Calculated properties

At the HSE06@PBE level, the (010) face of BiSbSe3 in Cc (11.2 Å thick layer) shows an electron affinity χ of 3.82 eV.

According to DFT-PBE, a neutral Zn vacancy (Vac_Zn) in ZnV2O6 in C2 (periodic cell with 36 atoms) has an avg. 1NN radial relaxation around the defect (+ outward, − inward) of 0.123 Å and a displacement d_max of the most displaced host atom of 0.831 Å.

According to DFT (r2SCAN), Pb substituting for Pt in Fe6PtPd in P4/mmm (1 in 4) has a DOS within ~0.4 eV of EF of 0.877 states/eV per atom, a spin polarisation of the electronic states near the Fermi level of -70.86 % and a maximum local spin moment of 3.023 μB.

At the MACE-MPA-0 (machine-learned potential) level, a Se dopant on a P site (Se_P) (next to 6 Os and 3 Zr) in ZrOsP in P31m (1 out of 9) shows a substitution energy of 1.79 eV.

According to PBE+D3, the (0001) face of hexagonal diamond (C) (10.4 Å film with H-terminated surfaces) has an E_vac − E_VBM of 3.14 eV.

According to r2SCAN+D3(BJ), a Nb dopant on a Mo site (Nb_Mo) (site 1 of 2) in ordered W0.25Mo0.75Se2 in P-6m2 (1 out of 9) has a length of lattice vector a of 3.317 Å, a c of 25.89 Å, an average distance from the impurity site to the 6 nearest atoms of 2.564 Å and a ΔV/V (per-atom volumes) of 0.363 %.

At the r2SCAN+rVV10 level, a Mg dopant on a Si site (Mg_Si) (site 3 of 5) in ordered Sn0.375Si0.625 in P3m1 (1 out of 20) shows a DOS within ~0.4 eV of EF of 0.122 states/eV per atom.

According to DFT (r2SCAN), a Ti dopant on a Nb site (Ti_Nb) in Nb2CN in R-3m (7.14% Ti doping) has a length of lattice vector a of 3.141 Å, a c of 15.43 Å, an average distance from the impurity site to the 6 nearest atoms of 2.189 Å and a ΔV/V (per-atom volumes) of -0.816 %.

At the vdW-DF level, a neutral Si vacancy (V_Si) (3-fold site) in LaMnSi2 in Cmcm (32-atom supercell, elemental reference states) (remark: doubtful: it includes the strain energy of another functional's geometry) shows a formation energy of 0.48 eV.

At the DFT-PBE level, N substituting for C (4-fold site) in WSiC2 in P63mc (1 in 16) shows a DOS within ~0.4 eV of EF of 0.417 states/eV per atom.

At the PET-OMAD-S (machine-learned potential) level, CaP3 in C2/m shows an average volume per atom of 19.2 Å^3/atom.

According to MACE-MPA-0 (machine-learned potential), Cs5RbCl6 in P-3m1 has a lowest zone-centre optic mode frequency (negative when imaginary) of 21.68 cm⁻¹.

According to optB88-vdW, a substitutional Ni dopant (Ni_Pd) in Pd (1 out of 27) (remark: doubtful: it includes the strain energy of another functional's geometry) has a substitution energy of 0.24 eV.

At the PET-OMat-S (machine-learned potential) level, a neutral Al vacancy (V_Al) (next to 8 Al and 4 Ta) in Ta3Al5 in P4/mmm (Ta-rich case, periodic cell with 32 atoms) shows a formation energy of 1.15 eV.

According to DFT (LDA), the (010) face of M'-YTaO4 in P2/c (5.4 Å thick layer) (remark: doubtful: it includes the strain energy of another functional's geometry) has a specific surface energy of 0.98 J m-2.

According to DFT-PBE, the (001) surface of MnP-type NiSi in Pnma (14.0 Å film) has a specific surface energy of 1.83 J m-2.

At the DFT-PBEsol level, the (0001) face of InCu3O2 in R-3m (9.7 Å thick layer) shows a mean nearest-neighbor separation of 1.926 Å, a geometric slab thickness excluding atomic radii of 8.061 Å and a shortest nearest-neighbor distance of 1.829 Å.

According to optB88-vdW, rock-salt NbC in Fm-3m has a DOS within ~0.4 eV of EF of 0.387 states/eV per atom.

According to BLYP, Si3C in R-3m has a DOS within ~0.4 eV of EF of 0.139 states/eV per atom.

According to DFT-PBEsol, a Sb dopant on a Sn site (Sb_Sn) (site 2 of 2) in Ag5CuSn2 in Pm (1 out of 8) has a length of lattice vector a of 5.066 Å, a b lattice parameter of 4.674 Å, a c of 5.934 Å, an average distance from the impurity site to the 12 nearest atoms of 2.945 Å and a ΔV/V (per-atom volumes) of 0.427 %.

According to HSE06@PBE, PbAl2SnO6 in R3 (remark: doubtful) has a computed largest Eg near the Fermi energy of 2.309 eV.

At the revPBE level, the (110) surface of IrCo2Ni in Pmmm (6.3 Å film) (remark: not the ground state; doubtful: it includes the strain energy of another functional's geometry) shows a specific surface energy of 1.83 J m-2.

Measurements on LiTaO3 (R3c) find a volume of 10.56 Å³/atom (diffraction). At the DFT-PBE level, LiNbO3-type LiTaO3 shows an average volume per atom of 10.8 Å^3/atom.

At the DFT-PBE level, the (11-20) face of ordered Si0.5Ge0.25Sn0.25 in P3m1 (6.1 Å film with H-terminated surfaces) shows an electron affinity χ of 3.15 eV.